Q: What does HSE06 hybrid DFT give for In2PAs (space group #164) (ordered, space group P-3m1, 25% unlike pairs) (remark: doubtful: it includes the strain energy of another functional's geometry)?
A: The energy relative to the P-3m1 order with 12% unlike pairs is -0.159 meV/atom.

Task: estimate the HSE12s result for Mo2VO8 (space group #164).
Answer: net magnetic moment 0.09 μB/atom

Q: What does rVV10 give for C4H10F4GeS2 (space group #14) (at 3 GPa)?
A: The volume is 9.0 Å³/atom.
In experiments on C4H10F4GeS2 (P21/c) at ambient pressure, the volume is 10.28 Å³/atom (120 K, diffraction).

Q: What does DFT (PBEsol) give for Au3Ag3O4 (space group #166) (+3.6% [0001] uniaxial strain, lateral dimensions fixed)?
A: The density of states within about 0.2 eV of the Fermi level is 0.714 states/eV per atom, the energy relative to the unstrained cell is 4.127 meV/atom and the uniaxial stress, positive in tension is 2.449 GPa.

Task: estimate the PET-MAD-S 1.6 (machine-learned potential) result for Li2Ba2STeF2 (space group #99).
Answer: lowest optical phonon at the zone centre (negative if imaginary) 71.08 cm⁻¹

Task: estimate the r2SCAN meta-GGA result for half-Heusler BiNiNd.
Answer: density of states within about 0.2 eV of the Fermi level 2.525 states/eV per atom, mean Fermi velocity 0.740 10⁵ m/s, spin polarisation near the Fermi level 87.19 % and largest spin moment on one atom 3.250 μB

Task: estimate the MACE-MPA-0 (machine-learned potential) result for Al4Cu3Pt (space group #123).
Answer: formation energy -0.37 eV/atom

Q: What does PET-OMat-S (machine-learned potential) give for Mn4GeTe5 (space group #166) (remark: not the ground state)?
A: The formation energy is -0.08 eV/atom.

Q: What does rVV10 give for C4H6N2S2Pb (space group #59)?
A: The hole mass (harmonic mean over directions) is 1.165 m_e, the shear modulus (Hill average) is 5.82 GPa, the Young's modulus (Hill average) is 15.20 GPa and the Poisson's ratio (Hill average) is 0.307.

Task: estimate the HSE12 result for CaGeBr6 (space group #225).
Answer: computed band gap 1.33 eV

Task: estimate the DFT-LDA result for Ag4Au (space group #87).
Answer: lowest optical phonon at the zone centre (negative if imaginary) 105.5 cm⁻¹

Q: What does SevenNet-l3i5 (machine-learned potential) give for ZrLaC2 (space group #166)?
A: The bulk modulus is 159 GPa.

Task: estimate the DFT (PBEsol) result for Ni4Pt3 (space group #146).
Answer: net magnetic moment 0.53 μB/atom

Q: What does HISS give for C7H9NO2S (space group #1)?
A: The computed band gap is 5.48 eV.

Q: What does r2SCAN meta-GGA give for MnRaSeO6 (space group #149) (at 6 GPa)?
A: The net magnetic moment is 0.33 μB/atom.

Task: estimate the rev-vdW-DF2 result for Sn2ZrHfSe8 (space group #2).
Answer: density of states within about 0.4 eV of the Fermi level 0.307 states/eV per atom

Q: What does SCAN+rVV10 give for ZnCuScMg (space group #215) (remark: doubtful: it includes the strain energy of another functional's geometry)?
A: The formation energy is -0.27 eV/atom.

Q: What does r2SCAN meta-GGA give for IrCoRhAl4 (space group Amm2) (+2% biaxial strain in the (001) plane, other dimensions held)?
A: The density of states within about 0.2 eV of the Fermi level is 0.412 states/eV per atom, the energy relative to the unstrained cell is 14.29 meV/atom and the mean in-plane stress, positive in tension is 7.657 GPa.

Task: estimate the r2SCAN meta-GGA result for Ga2S2Te (space group #109) (uniaxially strained by +0.5% along [100]) (remark: doubtful).
Answer: hole mass (harmonic mean over directions) 1.718 m_e

Q: What does vdW-DF-cx give for a 2D form of GeSeTe (biaxial strain ε_∥ = +0.5%)?
A: The lowest optical phonon at the zone centre (negative if imaginary) is 80.77 cm⁻¹.

Q: What does PET-MAD-S 1.6 (machine-learned potential) give for Ga7P2Bi2Sb3 (space group #160) (at 6 GPa)?
A: The volume is 24.8 Å³/atom.

Q: What does PET-OMAD-S (machine-learned potential) give for CdLiLaAs2 (space group #156)?
A: The formation energy is -0.90 eV/atom.

Task: estimate the PBE0 result for Hg4STe3 (space group #215).
Answer: computed band gap 0.44 eV

Task: estimate the DFT (PBEsol) result for cubic perovskite GeTiO3.
Answer: bulk modulus 198 GPa

Task: estimate the PET-OMat-S (machine-learned potential) result for Pb3Si13 (space group #160).
Answer: formation energy 0.27 eV/atom

Q: What does DFT (PBEsol) give for Lu3Cu3SeS5 (space group P31m) (+4.5% shear strain between [1-100] and [11-20])?
A: The hole mass (harmonic mean over directions) is 0.381 m_e, the energy relative to the unstrained cell is 5.576 meV/atom and the shear stress is 2.062 GPa.

Q: What does PBEsol+SOC give for Cu2Co3Ba (space group #191)?
A: The net magnetic moment is 0.70 μB/atom.

Task: estimate the MACE-MPA-0 (machine-learned potential) result for Sn2AuNi9 (space group #164).
Answer: formation energy -0.03 eV/atom

Q: What does r2SCAN meta-GGA give for NbCuO3 (space group #12) (uniaxially strained by +1.5% along [001])?
A: The energy relative to the unstrained cell is 0.557 meV/atom and the uniaxial stress, positive in tension is 1.198 GPa.

Q: What does HSE06 hybrid DFT give for Ru2La3Ge3 (space group #12) ((010) in-plane biaxial strain of +2%, no out-of-plane cell relaxation)?
A: The density of states within about 0.2 eV of the Fermi level is 0.294 states/eV per atom, the energy relative to the unstrained cell is 8.252 meV/atom and the mean in-plane stress, positive in tension is 2.712 GPa.

Task: estimate the DFT (PBEsol) result for Ti8C2N3 (space group #12).
Answer: formation energy -1.34 eV/atom

Task: estimate the AK13 result for In3Al2As2Sb3 (space group Cm).
Answer: computed smallest direct gap 0.946 eV